Computed values

Ta2V2CN [Cm] by r2SCAN → volume 12.2 Å³ per atom
AgCuCdSiS4 [I-4] by r2SCAN → volume 20.5 Å³ per atom
SrSiN2 [P21/c] by r2SCAN+rVV10 → volume 13.6 Å³ per atom; vs lab value: volume 13.71 Å³/atom (150 K, diffraction)
Mg4Mo2O9 [P-3c1, trigonal] by HSE06 → volume 10.4 Å³ per atom
TbCo4Ga [Cmmm, orthorhombic] by r2SCAN → volume 14.5 Å³ per atom
AlWO4 [C2/m] by r2SCAN+U → volume 9.9 Å³ per atom; vs lab value: volume 9.78 Å³/atom (diffraction)
RhO2 [P42/mnm, tetragonal] by r2SCAN → volume 10.4 Å³ per atom
Cu2Nb2O7 [P-1, triclinic] by r2SCAN+U → volume 13.1 Å³ per atom
LuWO4 [P2/c] by r2SCAN+U+rVV10 → volume 11.7 Å³ per atom
CaSn2Sb2 [R-3m, rhombohedral] by r2SCAN+rVV10 → volume 30.4 Å³ per atom
Ti3Sn7O20 [Cmmm, orthorhombic] by r2SCANh → volume 11.5 Å³ per atom
Ti2CN [P4/mmm, tetragonal] by r2SCAN → volume 9.8 Å³ per atom